Calculations on graţianite (Bi2MnS4) with DFT-r2SCAN yield an elastic constant (C11) of 67.9 GPa, an elastic constant (C12) of 26.0 GPa, an elastic constant (C13) of 19.4 GPa, an elastic constant (C22) of 93.3 GPa, an elastic constant (C23) of 17.3 GPa and an elastic constant (C33) of 39.3 GPa.
With r2SCAN+rVV10, we obtain for Tl3Pu2TiSe6 [C2/m] a formation energy of -1.25 eV per atom.
Calculations on cubic BaGePt [P2_13] with DFT-r2SCAN yield a states at the Fermi level of 0.21 per eV per atom.
Calculations on monoclinic Bi2NpO8Tl [C2/m] with DFT-r2SCAN yield a volume of 16.0 Å³ per atom.
With r2SCAN+U, we obtain for Cu5Mn2O10 [P-1] a volume of 11.6 Å³ per atom.
Calculations on orthorhombic Al2PtSc [Cmcm] with DFT-r2SCAN yield a field gradient Vzz (Sc) of -4.22 ×10²¹ V/m², a field gradient's asymmetry (Sc) of 0.81, a quadrupole coupling size (Sc) of 22.4 MHz, a highest NQR line (Sc) of 4.47 MHz, a field gradient Vzz (Al) of 1.50 ×10²¹ V/m² and a field gradient's asymmetry (Al) of 0.13.
With r2SCAN+rVV10, we obtain for Ag4PbCl6 [Cm] a formation energy of -0.82 eV per atom.
Calculations on rhombohedral O14SnTi3Y4 [R-3m] with DFT-r2SCAN yield a mean Bader basin volume (Y) of 12.3 Å³, a mean Bader basin volume (Ti) of 6.8 Å³, a mean Bader basin volume (Sn) of 9.8 Å³ and a mean Bader basin volume (O) of 13.1 Å³.
Calculations on tetragonal Ag3Ba2CuSb4 [P-4m2] with r2SCAN+rVV10 yield a calculated band gap of 0.00 eV.
Calculations on orthorhombic AlAs3Ca3 [Pnma] with DFT-r2SCAN yield a bulk modulus of 50 GPa.
With DFT-r2SCAN, we obtain for CaAu8Sb3 [P1] a formation energy of -0.15 eV per atom.
As measured, FeNbO4 (alloy, Pbcn) has a band gap of 2.08 eV (photoelectrochemical spectral response). With DFT-HSE06, we obtain for orthorhombic FeNbO4 (iron orthoniobate) [Pna2_1] a calculated band gap of 3.57 eV.
Calculations on hexagonal CuNdSn [P6_3mc] with DFT-r2SCAN yield a formation energy of -0.66 eV per atom.
Calculations on monoclinic GeRbS3Sc [P2_1/m] with r2SCAN+rVV10 yield a quadrupole coupling size (Sc) of 1.28 MHz, a highest NQR line (Sc) of 0.249 MHz, a field gradient Vzz (Ge) of -9.48 ×10²¹ V/m², a field gradient's asymmetry (Ge) of 0.24, a quadrupole coupling size (Ge) of 44.9 MHz and a highest NQR line (Ge) of 7.46 MHz.
Calculations on orthorhombic Au4In3Si [Pmm2] with DFT-r2SCAN yield a calculated band gap with spin-orbit coupling of 0.00 eV.
Calculations on tetragonal Ca2GaNi3Si4 [P-4m2] with DFT-r2SCAN yield a states at the Fermi level of 0.38 per eV per atom.
With r2SCAN with spin–orbit coupling, we obtain for hexagonal CaNa6O4 [P6_3mc] a valence spin splitting of 0.00 meV and a conduction spin splitting of 0.00 meV.
Calculations on triclinic Cl3CuFeI [P1] with r2SCAN+U+rVV10 yield a formation energy of -0.72 eV per atom.
With DFT-r2SCAN, we obtain for triclinic BiO4Pd2 [P-1] a states at Fermi level with spin-orbit coupling of 0.26 per eV per atom.
With DFT-r2SCAN, we obtain for monoclinic ClNpO4P [C2/m] a magnetic moment of 0.00 μB per atom.
Calculations on orthorhombic B4Ba2Ir3Rh2 [Fmmm] with DFT-r2SCAN yield a volume of 15.1 Å³ per atom.
Calculations on orthorhombic AgAl5LaNi [Imm2] with DFT-r2SCAN yield an elastic constant (C11) of 171 GPa, an elastic constant (C12) of 67.6 GPa, an elastic constant (C13) of 45.1 GPa, an elastic constant (C22) of 173 GPa, an elastic constant (C23) of 60.2 GPa and an elastic constant (C33) of 174 GPa.
With DFT-r2SCAN, we obtain for Sc2Pd4GaAl [P4/mmm] an electrons per atom (filled shells, Sc 3d) of 1.7, a band centre from the Fermi level (filled shells, Sc 3d) of -2.79 eV, an electrons per atom (filled shells, Pd 4d) of 9.3, a band centre from the Fermi level (filled shells, Pd 4d) of -3.64 eV, an electrons per atom (filled shells, Ga 4s) of 1.2 and a band centre from the Fermi level (filled shells, Ga 4s) of -6.85 eV.
Calculations on monoclinic Au2La8Ru [C2/m] with DFT-r2SCAN yield an elastic constant (C11) of 40.6 GPa, an elastic constant (C12) of 40.9 GPa, an elastic constant (C13) of 23.8 GPa, an elastic constant (C22) of 60.2 GPa, an elastic constant (C23) of 37.9 GPa and an elastic constant (C33) of 40.9 GPa.